Simulation summary

| Formula | Space group | Case | Method | Volume [Å³/atom] | experiment |
|---|---|---|---|---|---|
| Cd2Sn2S3Se | Cm | at 2 GPa | DFT-PBEsol | 21.8 | - |
| wurtzite ZnTe | P63mc | - | PBEsol+D3(BJ) | 27.8 | volume 27.59 Å³/atom (diffraction) |
| ordered Sc2Se1.5Te1.5 | C2 | - | DFT-PBEsol | 25.2 | - |
| ordered Zn0.25Cd0.75Te | P-43m | - | DFT (r2SCAN) | 33.5 | - |
| CdZn2Te3 | P3m1 | - | vdW-DF-cx | 31.0 | - |
| Re4S2Se3Te3 | P3m1 | - | r²SCAN+rVV10 | 21.3 | - |
| ordered CdS0.5Se0.5 | P3m1 | at 1 GPa | Stillinger-Weber (force field) | 25.8 | - |
| RuCu2Co3 | P3m1 | - | DFT-PBE | 11.9 | - |
| Si3C2 | R3m | - | GFN1-xTB (tight binding) | 13.1 | - |
| RuCoNiSi6 | P3m1 | +1% axial strain in the [1-100] direction | DFT-PBEsol | 13.4 | - |
| eta-AuSn4 | Ccce | - | DFT (r2SCAN) | 25.5 | AuSn4 (Aea2): volume 24.84 Å³/atom (diffraction) |
| B8 FeO | P63/mmc | +3% axial strain in the [11-20] direction | DFT-PBE | 9.7 | unstrained FeO (R-3m): volume 10.05 Å³/atom (10 K, diffraction) |
| Pt3Zn3Sb2 | Pmm2 | at 4 GPa | PET-OMAD-S (machine-learned potential) | 16.3 | - |
| ordered GeSe0.5Te0.5 | R-3m | - | DFT-PBEsol | 23.5 | - |
| HCdOCl | P63mc | - | DFT (LDA) | 14.2 | volume 14.87 Å³/atom (diffraction) |
| MgO | - | (111) in-plane biaxial strain of +3% | DFT (LDA) | 9.5 | unstrained MgO (Fm-3m): volume 9.35 Å³/atom (300 K, diffraction) |